Task: estimate the DFT (PBE) result for GaTaC₂ [P3m1].
Answer: mean atomic volume 13.8 A^3/atom

Task: estimate the revPBE+D3(BJ) result for LiF₂H [R3̄m] (-2% equibiaxial strain in (0001)).
Answer: computed direct band gap 8.636 eV

Task: estimate the PBE+D3(BJ) result for matlockite-type bismuth chloride oxide.
Answer: unit-cell parameter a 3.907 Å, c lattice constant 7.328 Å, crystallographic density Dx 7.730 g/cc and avg. NN distance rNN 2.576 Å
In experiments on BiOCl (P4/nmm), a = 3.883, c = 7.347 Å (tetragonal) and the density is 7.5 g/cm³ (bismoclite).

Task: estimate the DFT (PBEsol) result for In₃AlN₃Sb [Pmm2].
Answer: mean atomic volume 17.8 A^3/atom

Task: estimate the DFT-LDA result for CaF2-type cobalt disilicide.
Answer: unit-cell parameter a 5.287 Å, crystallographic density Dx 5.175 g/cc and avg. NN distance rNN 2.289 Å
Experimentally, it has a = 5.36 Å (fluorite, 298 K) and a density of 5 g/cm³ (cubic).

Task: estimate the DFT (PBEsol) result for Li₂PbPBi [P4mm].
Answer: mean density of states in a window of roughly ±0.2 eV centred on EF 0.372 states/eV per atom

Task: estimate the r2SCAN meta-GGA result for Ni₃Pd [Fm3̄m] (at 8 gigapascals).
Answer: total magnetic moment per atom 0.60 μB per atom
In experiments on Ni0.75Pd0.25 (alloy, Fm-3m) at ambient pressure, the saturation moment per atom is 0.59 μB.

Task: estimate the r2SCAN meta-GGA result for ordered Zn₀.₇₅Hg₀.₂₅S₀.₅Se₀.₅ [Cm].
Answer: ΔHf -0.70 eV/atom

Q: What does vdW-DF-C09 give for ordered ZnGe₀.₂₅Si₀.₇₅N₂ [P4̄] (+1.6% biaxial (110) strain at constant perpendicular cell length)?
A: The computed direct band gap is 2.932 eV.

Q: What does r2SCAN meta-GGA give for MgCu2-type ZrZn₂ (at 6 gigapascals)?
A: The unit-cell parameter a is 7.230 Å, the crystallographic density Dx is 7.803 g/cc, the avg. NN distance rNN is 2.703 Å, the shortest Zn nearest-neighbour distance is 2.556 Å, the distance from Zn to its farthest first-shell neighbor is 2.556 Å and the relative volume change is -4.627 %.
In experiments on ZrZn2 (C15 Cu2Mg type, Fd-3m) at ambient pressure, a = 7.396 Å. In experiments on ZrZn2 (cubic, Fd-3m) at ambient pressure, the density is 7.16 g/cm³.

Q: What does PET-MAD-S 1.6 (machine-learned potential) give for SrMgS₂ [P4/mmm]?
A: The mean atomic volume is 23.2 A^3/atom.

Task: estimate the r²SCAN+rVV10 result for a sheet of ordered ZrS₀.₅Se₁.₅ (remark: doubtful).
Answer: electron effective mass 0.45 m_0